Simulation summary

Ba₂HfO₆Zr (P4/mmm) | LDA | mean atomic volume: 14.1 Å³/atom
BiO₆Sr₂Ta (Pmm2) | revPBE | min. optical phonon freq. at Γ (imag. as negative): -92.56 1/cm
rhombohedral CrLaO₃ | PBEsol | magnetization M: 0.00 μB/atom
Ga₄Ti₅ (P6₃/mcm), biaxially strained by -1.6% in the (0001) plane | PBEsol | mean atomic volume: 15.2 Å³/atom [measured: unstrained Ga4Ti5 (P63/mcm): volume = 16.21 Å³/atom (diffraction)]
Al₂AsInP₄ (P3m1) | PET-MAD-S 1.6 (machine-learned potential) | elastic stiffness constant C44: 30.44 GPa | Poisson's ratio (Hill): 0.326 | polycrystalline P-wave velocity: 5.585 km s⁻¹ | polycrystalline shear wave velocity: 2.839 km s⁻¹ | θD^el: 336.9 K
δ-Al₃Ni₂, -0.8% axial strain in the [0001] direction | PBE | mean atomic volume: 13.8 Å³/atom
AuInMn₂ (P4/mmm) | PBE | mean atomic volume: 17.3 Å³/atom
GePd₄Si₃ (R3) | PET-OMat-S (machine-learned potential) (remark: without LO-TO splitting) | ω_max(Γ): 256 1/cm
InN₂Sc (R3̄m), at a pressure of 4 GPa | PBE0 | calculated Eg: 3.87 eV
AlGa₂O₆Sc (P4/mmm) | rSCAN | density of states within about 0.2 eV of the Fermi energy: 0.538 states/eV per atom
Hf2VTiSi4 (Pm) | SevenNet-0 (machine-learned potential) | formation energy from the elements: -0.68 eV atom⁻¹
wurtzite CdTe (P6₃mc), -3% (0001) biaxial strain, out-of-plane dimension fixed | PBE (remark: without LO-TO splitting) | ω_max(Γ): 147 1/cm [measured: unstrained CdTe (F-43m): highest zone-centre phonon = 141 cm⁻¹ (Raman scattering)]